Calculated properties

Within DFT-PBEsol, cubic ScIrCoIn in No. 216 is found to have an electronic density of states near the Fermi level (within about 0.4 eV) of 0.443 states/eV per atom.

Within PET-OMat-S (machine-learned potential), tetragonal Au8Ag in No. 139 is found to have a VRH shear modulus G of 9.98 GPa, an aggregate Young's modulus Y (VRH) of 29.17 GPa, an elastic stiffness c11 of 145.6 GPa, an elastic stiffness c12 of 114.9 GPa, an elastic stiffness c13 of 124.5 GPa and an elastic stiffness c33 of 135.4 GPa.

Experiment gives undoped YVO4 (I41/amd) an optical gap of 3.7 eV (powder, 295 K, inflection point of the photoluminescence excitation edge). Within r2SCAN+rVV10, hafnium substituting for vanadium in scheelite-type yttrium vanadate in No. 88 (1 in every 4 substituted) is found to have a calculated largest energy gap near the Fermi level of 2.851 eV and a calculated HOMO-LUMO energy gap ΔEHL of 0.000 eV.

tetragonal YZnNiGe2(100) in No. 119 (film thickness 4.0 Å) was studied in DFT (LDA) (remark: doubtful), where its electronic density of states near the Fermi level (within about 0.2 eV) equals 0.424 states/eV per atom.

Experimentally, RbLiBr2 (Cmcm) has a volume of 31.56 Å³/atom (diffraction). orthorhombic RbLiBr2 in No. 71 was studied in DFT-PBEsol, where its mean atomic volume equals 31 Å³/atom.

Within HISS, the (001) surface of SnGe2 in I41/amd (18.0 Å film, hydrogen-capped) is found to have a calculated Eg of 0.8 eV.

Within hybrid DFT (HSE06), the (010) surface of In2ZrF6 in C2/m (11.6 Å film) is found to have an ionization potential (IP) of 7.0 eV.

Within HISS, a neutral scandium antisite on the ruthenium site (site 2 of 3) in orthorhombic Sc6Ru5Fe in No. 71 (simulation box of 24 atoms) is found to have an electronic density of states near the Fermi level (within about 0.4 eV) of 0.422 states/eV per atom, a spin polarization P close to the Fermi level of -4.57 %, a total spin magnetic moment of the cell of 2.924 Bohr magnetons and a largest atomic spin magnetic moment of 2.575 Bohr magnetons.

Ge substituting for Ru in RuO2 in P42/mnm (1 in 8) was studied in DFT (r2SCAN), where its ΔE_sub equals -1.3 eV.

tetragonal SrMg2PtIn(100) in No. 107 (film thickness 6.6 Å) was studied in hybrid DFT (HSE06), where its electronic density of states near the Fermi level (within about 0.2 eV) equals 0.479 states/eV per atom.

Within vdW-DF, a neutral vacant lithium site in tetragonal lithium metagallate in No. 122 (simulation box of 32 atoms) is found to have a total spin magnetic moment of the cell of 1 Bohr magnetons and a largest atomic spin magnetic moment of 0.223 Bohr magnetons.

Within DFT-PBEsol, the (110) surface of MgCu2SnSe4 in Pmn21 (10.6 Å film) is found to have an E_surf of 0.3 J/m2.